Computed values

With r2SCANh, we obtain for tetragonal TiLi4Se4 (I-42m, No. 121) a formation energy of -1.40 eV per atom. With HSEsol, we obtain for tetragonal CdNa2SiS4 (I-4, No. 82) a formation energy of -1.02 eV per atom. With r2SCAN fit to orders, we obtain for Sr3Ir2O9 (R-3m) (transition: Néel) a paramagnetic Curie temperature θ_p by total-energy mapping of magnetic orders of -834 K. Calculations on monoclinic Pt3Ba2O8 (C2/m, No. 12) (compare: mixture) with RPBE against the same mixture yield a RPBE energy relative to the mixture of competing phases of 4 meV per atom. Calculations on monoclinic ordered Mg0.5Cd0.5SiP2 (Pc, No. 7) (gap: HSE06, wavelength: 589, thickness: 500) with r2SCAN with independent particles and HSE06's gap, at 589 nm yield a refractive index at 589 nm (for photon energies below the direct gap) of 3.17 and a birefringence Δn at 589 nm for a photon energy below the direct gap of 0.048. With PBE, we obtain for tetragonal Eu2BaSiO5 (I4/mcm, No. 140) a formation energy of -2.89 eV per atom. With r2SCAN, we obtain for rhombohedral Sn4AuCs3 (R3m, No. 160) a density of 4.55 g/cm^3, a decomposition energy ΔE_d (compound minus competing phases) of 127 meV per atom and an E_coh of 2.61 eV per atom. Calculations on tetragonal HfEu2O4 (I4/mmm, No. 139) with r2SCAN+U, with Eu²⁺ and U = 5 eV yield a position of the lowest unoccupied 4f level (r2SCAN+U) of 12.6 eV and a r2SCAN+U energy of the highest occupied 4f state of 1.9 eV. With HSEsol, we obtain for MgCuAs (Pnma) a calculated band-gap energy of 0.18 eV. With r2SCAN, we obtain for hexagonal PtHfGe (P-62m, No. 189) a magnetization M of 0.00 μ_B/atom. Calculations on triclinic CrLa2O2Cl4 (P-1, No. 2) with r2SCAN+U yield a magnetization M of 0.00 μ_B/atom. With r2SCAN, we obtain for cubic WYBaKO6 (F-43m, No. 216) a density of 6.25 g/cm^3, a decomposition energy ΔE_d (compound minus competing phases) of -16 meV per atom and an E_coh of 6.20 eV per atom. Calculations on Na2Pd3S4 (Immm) with r2SCAN yield a formation energy of -0.77 eV per atom. With r2SCAN, we obtain for rhombohedral RbTaB2O6 (R-3m, No. 166) a magnetization M of 0.00 μ_B/atom. Calculations on MoP (I41md) with r2SCAN yield a mean atomic volume of 14.4 Å³ per atom. Measurements on MoP (P-6m2) find a volume of 14.35 Å³/atom (diffraction). With r2SCAN, we obtain for tetragonal NiScC2 (P4/nmm, No. 129) a magnetization M of 0.00 μ_B/atom. Calculations on orthorhombic MnSeS (Pmn2_1, No. 31) with r2SCAN yield a mean atomic volume of 20.5 Å³ per atom. With r2SCAN, we obtain for orthorhombic Sr2B3H12Br (Cmcm, No. 63) a magnetization M of 0.00 μ_B/atom. Calculations on triclinic As2Cl3F3 (P1, No. 1) with r2SCAN+rVV10 yield a density of 2.79 g/cm^3 and an E_coh of 3.15 eV per atom. With PBE, we obtain for tetragonal Rh3Cr4Ge (P4/mmm, No. 123) a density of 9.08 g/cm^3, a decomposition energy ΔE_d (compound minus competing phases) of 50 meV per atom, an E_coh of 4.83 eV per atom and a DOS at E_F of 0.59 per eV per atom. Calculations on monoclinic ULaBa2O6 (P2_1/c, No. 14) with r2SCAN yield a mean atomic volume of 17.6 Å³ per atom. With HSE06, we obtain for triclinic ReAuPb2O6 (P-1, No. 2) a calculated E_g (direct) of 3.22 eV. Calculations on tetragonal CrF2 (I4/mcm, No. 140) with r2SCAN+U yield a formation energy of -2.60 eV per atom. Experimentally, CrF2 (P21/c) has a formation enthalpy of -778 kJ/mol (298 K). With r2SCAN, we obtain for cubic HfMgF6 (Fm-3m, No. 225) a formation energy of -4.03 eV per atom.